Computed values

We ran HSE06 on Rb₂WO₃(SeO₃) (Pnma) and found that its calculated band gap is 4.64 eV.

When Be₃Sn₂P₄Se (F222) is calculated with r²SCAN, the volume is 19.4 Å³/atom.

When YAg2Zn2(AsO4)3 (I41/acd) is calculated with r²SCAN, the magnetic moment is 0.00 μB/atom.

We ran r²SCAN on V₂ReMn (P4/mmm) and found that its shear modulus is 114 GPa and its Young's modulus is 279 GPa.

We ran r²SCAN on Ra2PbTiO6 (P4mm) (remark: or more) and found that its hole mass in the heaviest direction is 50 mₑ.

When CuBS₂ (P4̄m2) is calculated with HSE06, the calculated band gap is 1.70 eV. Measurements on CuBS2 (I-42d) find a band gap of 3.61 eV (powder, UV-Vis diffuse reflectance).

When Ba₃SiO₅ (I4/mcm) is calculated with r²SCAN, the electronic permittivity is 3.55, the lowest optical vibration at Γ is 43 cm⁻¹ and the highest vibration at Γ, with the longitudinal shift is 952 cm⁻¹.

We ran r²SCAN on NaAsP2S6 (P21) and found that its calculated band gap is 2.47 eV.

We ran HSE06 on Ga2Ge2SeS (P3m1) and found that its calculated least direct gap is 0.87 eV and its calculated band gap with spin-orbit coupling is 0.76 eV.

When Ti₃Sn₂O₁₀ (Cmm2) is calculated with HSE06, the calculated band gap is 3.46 eV.

We ran phonons alone in r2SCAN, at 300 K on Ca₂N (R3̄m) (spin-orbit: if heavy) and found that its phonon-limited resistivity at 300 K in r2SCAN, with any correction for spin-orbit coupling is 9.83 μΩ cm and its mean free path of electrons at 300 K in r2SCAN, with any correction for spin-orbit coupling is 34.1 nm.

When Sc₆ZrTe₉ (P3̄1m) (wavelength: 633, thickness: 10) is calculated with r2SCAN, for the best-conducting or the mean polarisation (remark: above a zero of ε1 at 1.26 eV that is too damped to count), the energy of the lowest plasmon for the best-conducting or the mean polarisation is 16.45 eV.

We ran r²SCAN on Ni₃ZnAl₂ (P3̄m1) and found that its magnetic moment is 0.00 μB/atom.

When YVB₂O₆ (R3̄) (temperature: 300, grain: 50) is calculated with Boltzmann equation in PET-OMat, on a structure that the potential relaxed and DFT didn't, the mean lattice thermal conductivity in grains of 50 nm at 300 K by the Boltzmann equation in a learned potential is 4.94 W/(m K).

We ran HSE06 on InAlSe₃ (Cm) and found that its calculated least direct gap is 1.82 eV.

We ran r²SCAN on the (101̄0) surface of Hf₂AuC (P6₃/mmc) and found that its work function is 3.91 eV.